First-principles data

We ran DFT (PBEsol) on alpha-quartz GeO₂ (+2.25% shear strain between [1-100] and [11-20]) (remark: without LO-TO splitting) and found that its highest zone-center phonon is 903 cm-1. As measured, unstrained GeO2 (P3121) has a highest zone-centre phonon of 960 cm⁻¹ (Raman).